Compound  Space group  System  Theory  Average volume per atom [Å3/atom]  expt.
NaLiMnS$_{2}$  No. 156  -  DFT (PBE)  19.0  -
Ra$_{2}$AcAsO$_{6}$  No. 225  -  r2SCANh  15.8  -
Rb$_{2}$Co$_{2}$O$_{5}$  No. 166  -  r2SCAN+U  17.1  -
CsCuS$_{2}$  No. 63  without spin polarization  r2SCAN meta-GGA  35.4  -
La5Al8  R3m  -  r2SCAN meta-GGA  24.5  -
CoNi$_{5}$Rh  No. 8  -  r2SCAN meta-GGA  11.1  -
MoKrCl$_{3}$  No. 194  -  HSE06 hybrid DFT  40.8  -
Cs$_{3}$LiVS$_{5}$  No. 12  -  DFT (PBE)  34.9  -
CuZn$_{2}$Mn$_{3}$O$_{8}$  No. 12  -  r2SCAN meta-GGA  10.4  -
Rb$_{2}$KFeF$_{5}$  No. 25  -  HSE06 hybrid DFT  18.6  -
LiBiF$_{4}$  No. 125  -  r2SCAN+U  12.8  LiBiF4 (I41/a): volume 13.25 Å³/atom (diffraction)
Li2CoO3  P21/m  -  r2SCAN+U  8.0  -
LuHfTaO$_{6}$  No. 7  -  r2SCAN meta-GGA  11.7  -
TiAl$_{2}$Ge  No. 139  -  r2SCAN meta-GGA  15.5  -
VSi$_{2}$O$_{6}$  No. 2  -  r2SCAN+rVV10  12.1  -
Gd$_{2}$OS$_{2}$  No. 14  -  r2SCAN+rVV10  19.8  volume 19.89 Å³/atom (293 K, diffraction)
lithium niobate (LiNbO$_{3}$)  No. 46  -  r2SCAN meta-GGA  17.4  LiNbO3 (R3c): volume 10.55 Å³/atom (diffraction)
Ba$_{2}$Rh$_{9}$In$_{7}$  No. 183  without spin polarization  r2SCAN meta-GGA  20.9  -
Sr$_{2}$MgBr$_{6}$  No. 162  -  HSE06+D3  32.3  -
Ni$_{2}$Be$_{2}$Cd  No. 139  -  r2SCAN meta-GGA  11.9  -
Li4YCuSn2  R3m  -  r2SCAN meta-GGA  17.9  -
EuSeO$_{3}$  No. 160  -  r2SCAN meta-GGA  15.7  -
Y$_{2}$Ni$_{3}$Si$_{5}$  No. 72  -  r2SCAN meta-GGA  14.9  -
Cs$_{2}$CuScCl$_{6}$  No. 225  -  r2SCAN+rVV10  25.7  -
LiNi$_{2}$AlO$_{4}$  No. 139  -  r2SCAN+U  8.6  -
AuIn$_{2}$  No. 166  -  r2SCAN meta-GGA  24.5  AuIn2 (Fm-3m): volume 22.91 Å³/atom (diffraction)
Er$_{2}$NiGe$_{6}$  No. 38  -  r2SCAN meta-GGA  18.7  -
SrCaPb  F-43m  -  HSE06 hybrid DFT  40.2  SrCaPb (Pnma): volume 35.84 Å³/atom (diffraction)
RbScCl$_{3}$  No. 62  -  r2SCAN meta-GGA  27.1  -
Li$_{7}$Sn  No. 166  -  DFT (PBE)  18.8  -
Ti$_{3}$Co$_{6}$Ge$_{2}$As  No. 139  -  r2SCAN meta-GGA  12.3  -
LuZrNS  No. 160  -  DFT (PBE)  15.6  -